DFT results

Q: What does vdW-DF-cx give for NbHf3N4 (R-3m)?
A: The ΔEf is -1.97 eV/atom.

Task: estimate the LDA result for PbCdSe2 (P4/mmm).
Answer: ΔEf -0.44 eV/atom

Q: What does r2SCAN+D3(BJ) give for GeO2 (Fm-3m) (remark: doubtful: it includes the strain energy of another functional's geometry)?
A: The ΔEf is -1.10 eV/atom.
When GeO2 (hexagonal, P3121) is measured, the formation enthalpy is -551 kJ/mol (298 K).

Task: estimate the PET-OMAD-S (machine-learned potential) result for CsPbI3 (Pm-3m).
Answer: ΔEf -1.12 eV/atom
In experiments on CsPbI3 (Pnma), the formation enthalpy is -538.9 kJ/mol (solution calorimetry in DMSO).

Q: What does LAK give for Ga2Al5P2As5 (R3m) (remark: doubtful: it includes the strain energy of another functional's geometry)?
A: The ΔEf is -0.60 eV/atom.

Task: estimate the LDA result for B1 CdSe.
Answer: ΔEf -0.45 eV/atom
As measured, CdSe (α (hexagonal), P63mc) has a formation enthalpy of -136 kJ/mol (298 K).

Task: estimate the PBE result for In2Ag2Au3Sb3 (C2/m).
Answer: ΔEf 0.06 eV/atom

Task: estimate the LDA result for CuPt (P3m1).
Answer: ΔEf -0.09 eV/atom

Q: What does MACE-MPA-0 (machine-learned potential) give for Sn2Ag3Ni3 (R3m)?
A: The ΔEf is 0.08 eV/atom.

Task: estimate the LDA result for Sn3CdO4 (P4mm) (remark: doubtful: it includes the strain energy of another functional's geometry).
Answer: ΔEf -1.32 eV/atom

Q: What does MACE-MPA-0 (machine-learned potential) give for Si2Bi2O (I4/mmm)?
A: The ΔEf is -0.28 eV/atom.

Task: estimate the RPBE result for GaBiO3 (P6_3/mmc) (remark: doubtful: it includes the strain energy of another functional's geometry).
Answer: ΔEf -1.21 eV/atom